Simulation summary

| compound | symmetry | system | measured | theory | remark | result |
|---|---|---|---|---|---|---|
| cubic LiTl | Fd-3m, #227 | - | LiTl (Pm-3m): volume = 20.32 Å³/atom (diffraction) | DFT (r2SCAN) | - | cell volume per atom 22 Å3/atom |
| magnesite (magnesium carbonate) | - | -1.5% biaxial strain in the (11-20) plane | unstrained MgCO3 (calcite type, R-3c): density = 3.009 g/cm³ (298 K, X-ray density); unstrained MgCO3 (magnesite, R-3c): a = 4.633, c = 15.016 Å | DFT (PBE) | - | lattice parameter a 4.642 angstrom; unit-cell parameter c 14.95 angstrom; density ρ 2.978 g cm⁻³; ⟨d_NN⟩ 1.454 angstrom; minimum first-shell coordination distance d_min of Mg 2.089 angstrom; distance from magnesium to the furthest atom in its first coordination sphere 2.125 angstrom |
| bcc elemental antimony | - | - | - | DFT (PBE) | doubtful: it includes the strain energy of another functional's geometry | ΔE relative to Pm-3m 189.1 meV atom⁻¹ |
| tetragonal WTaGe2Si2 | P4mm, #99 | - | - | DFT (PBE) | - | formation energy from the elements -0.2 eV atom⁻¹ |
| AlB3N4 | Pmm2 | - | - | DFT (PBEsol) | doubtful: it includes the strain energy of another functional's geometry | formation energy from the elements -0.9 eV atom⁻¹ |
| rhombohedral ScAl2B2N5 | R3m, #160 | - | - | DFT (PBEsol) | - | formation energy from the elements -1.0 eV atom⁻¹ |
| In5GaP6 | Pm | -3% uniaxial strain along [010] | - | DFT-LDA | - | distance from phosphorus to the furthest atom in its first coordination sphere 2.559 angstrom; average lateral strain 0.823 % |
| CsCl-type sodium fluoride | - | - | NaF (rock-salt, Fm-3m): band gap = 12.0 eV (approximate) | HSE06@PBE | - | calculated E_g^dir 8.142 eV |
| trigonal Ga3P2As | P3m1, #156 | - | - | GFN1-xTB (tight binding) | - | cell volume per atom 23 Å3/atom |
| rhombohedral V7MnO12 | R-3, #148 | - | - | DFT (r2SCAN) | - | largest local spin magnetic moment μ_spin 4.610 μ_B |
| monoclinic Co2Pd5Zn2Ga | C2/m, #12 | - | - | DFT (PBE) | - | lattice parameter a 13.49 angstrom; b lattice parameter 4.064 angstrom; unit-cell parameter c 5.293 angstrom; interaxial angle β in the conventional cell 101.7 degrees |
| monoclinic Pb2Sn4S3Se3 | P2/m, #10 | +1.6% biaxial strain in the (001) plane | - | PBE0 | doubtful: the step to a band edge, which was taken from another method's bands, may not hold here | calculated E_gap 0.0 eV |
| orthorhombic K2Na4MnO5 | Cmcm, #63 | - | - | PBE+U | - | formation energy from the elements -1.6 eV atom⁻¹ |
| monoclinic SnSi5C6 | Cm, #8 | - | - | DFT (PBEsol) | - | average electron effective mass 0.37 m₀ |
| tetragonal zinc(II) oxide (ZnO) | P4_2/mnm, #136 | - | ZnO (P63mc): band gap = 3.34 eV | DFT (PBE) | - | calculated E_g^dir 0.900 eV |
| orthorhombic antimony(III) selenide (Sb2Se3) | Pnma, #62 | +3% uniaxial strain along [010], other dimensions held | - | PBE+D3(BJ) | - | ⟨d_NN⟩ 2.692 angstrom; minimum first-shell coordination distance d_min of Sb 2.634 angstrom; distance from antimony to the furthest atom in its first coordination sphere 3.156 angstrom |